With revTPSS, we obtain for Co9S8 [Fm-3m] a D(E) averaged from about 0.4 eV below to about 0.4 eV above E_F of 0.425 states/eV per atom.
Calculations on strontium titanium hafnium oxide (SrTi2HfO6) [R32] with SevenNet-l3i5 (machine-learned potential) yield an average volume per atom of 11.8 Å³ per atom.
Calculations on scandium aluminum nitride (ScAlN2) [P4/mmm] ((100) biaxial strain, ε = +1.2%) with GLLB-SC yield a computed minimum direct band gap of 2.210 eV.
With rigid-ion Morse (force field), we obtain for fresnoite (Ba2TiSi2O8) an average volume per atom of 14.7 Å³ per atom. In the lab, it shows a volume of 14.54 Å³/atom (diffraction).
Calculations on TiMo [Cmmm] with PBE yield an average volume per atom of 15.9 Å³ per atom.
With PET-OMAD-S (machine-learned potential), we obtain for B33 ZrNi [Cmcm] (-1.6% biaxial strain in the (001) plane) an average volume per atom of 15.9 Å³ per atom. In experiments on unstrained ZrNi (Cmcm), the volume is 16.65 Å³/atom (diffraction).
With r2SCAN+D3(BJ), we obtain for Mo3ReS4Se4 [Pm] ((001) biaxial strain, ε = -1.2%) an average volume per atom of 18.8 Å³ per atom.
Calculations on RbLiClBr [R3m] with PBEsol yield an a of 4.144 Å, a c lattice constant of 21.60 Å, a ρ_calc of 3.221 g/cm^3 and an average nearest-neighbor distance ⟨d_NN⟩ of 2.870 Å.
Calculations on RuCoIrSi6 [P3m1] with PET-OMat-S (machine-learned potential) yield a shear modulus (VRH average) of 41.64 GPa, an E_Hill of 115.2 GPa, an elastic tensor component C11 of 212.4 GPa, an elastic tensor component C12 of 116.2 GPa, an elastic tensor component C13 of 157.3 GPa and an elastic tensor component C33 of 214.7 GPa.
Calculations on potassium iodide [Fm-3m] with GW (G0W0@PBE) yield a computed minimum direct band gap of 6.164 eV. Experiment gives KI (Fm-3m) a band gap of 6.0 eV (rocksalt).
With PBEsol, we obtain for RhCo intermetallic [P-6m2] ((0001)-plane biaxial strain: +3%, cell clamped out of plane) an average nearest-neighbor distance ⟨d_NN⟩ of 2.591 Å, a minimum first-shell coordination distance d_min of Co of 2.591 Å and a distance from cobalt to the furthest atom in its first coordination sphere of 2.698 Å.
With r2SCAN, we obtain for thortveitite-type cadmium pyroarsenate an E_f of -1.42 eV per atom.
Calculations on indium arsenide [P6_3/mmc] (at 4 gigapascals) with PBE+D3(BJ) yield a DOS(E_F) of 0.372 states/eV per atom and a mean magnitude of the group velocity on the Fermi surface of 8.038 10⁵ m/s.
With PBEsol, we obtain for Au2Cu2InSn intermetallic [I4mm] an E_f of -0.13 eV per atom.
With PET-OMat-S+D3(BJ) (machine-learned potential), we obtain for SbTaBr8 [P2/m] an E_f of -0.99 eV per atom.
Calculations on NbRh intermetallic [Pmma] (-2% axial strain in the [010] direction) with r2SCAN yield an a of 4.612 Å, a length of lattice vector b of 2.756 Å, a c lattice constant of 4.905 Å, a ρ_calc of 10.43 g/cm^3, an average nearest-neighbor distance ⟨d_NN⟩ of 2.744 Å and a minimum first-shell coordination distance d_min of Nb of 2.744 Å. As measured, NbRh (Pmma) has a = 4.51, b = 2.813, c = 4.808 Å (diffraction, on the paper's own axes).
Calculations on barium monoferrite [P6_322] with PBEsol yield an a of 5.298 Å, a c lattice constant of 8.886 Å, a ρ_calc of 4.812 g/cm^3 and an average nearest-neighbor distance ⟨d_NN⟩ of 1.964 Å. When BaFe2O4 (hexagonal, P63/mmc) is measured, the density is 4.78 g/cm³ (298 K, X-ray).
With PET-OMat-S (machine-learned potential), we obtain for Hf2Ti3CN4 [C2/m] a frequency of the lowest Γ-point optical mode (negative values denote imaginary frequencies) of 142.9 1/cm.
With HSE06@PBE, we obtain for lutetium tantalate [P-4m2] a computed minimum direct band gap of 5.049 eV.
Calculations on Ni2ZnCu intermetallic [Fm-3m] with revPBE yield an E_f of -0.10 eV per atom.
Calculations on PtCu3 intermetallic [C2/m] ((100) biaxial strain, ε = -1.5%) with PBEsol+SOC yield a D(E) averaged from about 0.2 eV below to about 0.2 eV above E_F of 0.402 states/eV per atom and a mean magnitude of the group velocity on the Fermi surface of 5.802 10⁵ m/s.
With PET-MAD-S 1.6 (machine-learned potential), we obtain for Zn2SnGeO6 [R3] (at 4 GPa) an average volume per atom of 10.4 Å³ per atom.
Calculations on SnSiSe4 [C2] ((010) biaxial strain, ε = -1.5%) with PBE yield a strain energy per atom of 1.090 meV per atom and an average in-plane stress (tensile positive) of -0.351 GPa.
With PBEsol, we obtain for potassium copper silver phosphide (K4CuAgP2) [C2/m] ((100) biaxial strain, ε = +1.5%) a hole eff. mass (directional harmonic avg.) of 1.798 m_0, a strain energy per atom of 1.318 meV per atom and an average in-plane stress (tensile positive) of 0.582 GPa.